Calculations on RbK2Mn2F7 in I4/mmm with r2SCAN meta-GGA (remark: not the ground state; without LO-TO splitting) yield a top optical phonon of 405 cm-1. Calculations on Fe17SmEr in R3m, No. 160 with DFT (PBE) yield a volume of 13 Å³/atom. Calculations on Sm2MnPd2Sb4 in I4/mmm with DFT (PBE) yield a volume of 23 Å³/atom. Calculations on magnesium silicon nitride in P3m1, No. 156 with SevenNet-l3i5 (machine-learned potential) yield a shear modulus (Hill average) of 66.87 GPa, a Young's modulus (Hill average) of 176.1 GPa, an elastic constant C11 of 292.1 GPa, an elastic constant C12 of 145.1 GPa, an elastic constant C13 of 76.84 GPa and an elastic constant C33 of 271.2 GPa. In the lab, MgSiN2 (Pna21) shows a shear modulus of 113 GPa (powder) and a Young's modulus of 281 GPa (ceramic).